Calculated properties

## Pt2AlO4 [Fd-3m]
DFT (r2SCAN) results
remark: without LO-TO splitting
highest zone-center phonon: 628 cm⁻¹

## Gd1 In2 Lu1 [Fm-3m, #225]
DFT-PBE results
remark: without LO-TO splitting
highest zone-center phonon: 114 cm⁻¹

## Bi1 Ca6 N2 Si1 [Fm-3m, #225]
PET-OMat-S (machine-learned potential) results
remark: without LO-TO splitting
highest zone-center phonon: 392 cm⁻¹

## Cd2 Te3 Zn1 [Imm2, #44], [001] axis strained uniaxially by +1.5%
MACE-MPA-0 (machine-learned potential) results
remark: without LO-TO splitting
highest zone-center phonon: 158 cm⁻¹

## Cd2 Dy4 Li1 Re1 [R-3m, #166]
SevenNet-l3i5 (machine-learned potential) results
remark: without LO-TO splitting
highest zone-center phonon: 254 cm⁻¹

## C1 Hf3 N4 Nb2 [R-3m, #166]
PET-OMAD-S (machine-learned potential) results
remark: without LO-TO splitting
highest zone-center phonon: 663 cm⁻¹

## cubic BaZrO3 [Pm-3m]
DFT (r2SCAN) results
remark: without LO-TO splitting
highest zone-center phonon: 495 cm⁻¹
observed: highest zone-centre phonon = 516 cm⁻¹ (cubic perovskite, single crystal, infrared reflectivity with Kramers-Kronig analysis)

## aluminium oxychloride (AlOCl) [Pmmn, #59], [100] axis strained uniaxially by -1%
MACE-MPA-0+D3(BJ) (machine-learned potential) results
remark: without LO-TO splitting
highest zone-center phonon: 771 cm⁻¹